{"compound": "IrK₂MnO₆", "space_group": "Fm3̄m, #225", "method": "r²SCAN+U", "magnetic moment per atom [μB per atom]": 0.1}
{"compound": "AlF₆KNi", "space_group": "Imma, #74", "method": "r²SCAN+rVV10", "magnetic moment per atom [μB per atom]": 0.0}
{"compound": "phosphorus pentachloride (PCl₅)", "space_group": "Pbcm, #57", "method": "r²SCAN+D4", "magnetic moment per atom [μB per atom]": 0.0}
{"compound": "O₂P", "space_group": "Pmn2₁, #31", "method": "r²SCAN+rVV10", "magnetic moment per atom [μB per atom]": 0.0}
{"compound": "CrNiRh", "space_group": "P2/m, #10", "method": "r2SCAN", "magnetic moment per atom [μB per atom]": 0.0}
{"compound": "AlLaNi₃Zn", "space_group": "P2/m, #10", "method": "r2SCAN", "magnetic moment per atom [μB per atom]": 0.0}
{"compound": "Cs2MgMnF6", "space_group": "R3m", "method": "r²SCAN+U", "magnetic moment per atom [μB per atom]": 0.0}
{"compound": "AuRb₃Te", "space_group": "Cmcm, #63", "method": "r²SCAN+rVV10", "magnetic moment per atom [μB per atom]": 0.0}
{"compound": "N₄P₂U₃Zr", "space_group": "P3̄m1, #164", "method": "r2SCAN", "magnetic moment per atom [μB per atom]": 0.0}
{"compound": "tellurium dioxide (TeO₂)", "space_group": "Fdd2, #43", "method": "r2SCAN", "magnetic moment per atom [μB per atom]": 0.0}
{"compound": "Ac2NiMnO6", "space_group": "Fm-3m", "method": "PBE+U", "magnetic moment per atom [μB per atom]": 0.5}
{"compound": "double perovskite Ba₂CoO₆W", "method": "r²SCAN+U", "magnetic moment per atom [μB per atom]": 0.0, "experimental value": "saturation moment per atom 0.21 μB (in a saturating field, 1.6 K, pulsed-field magnetization)"}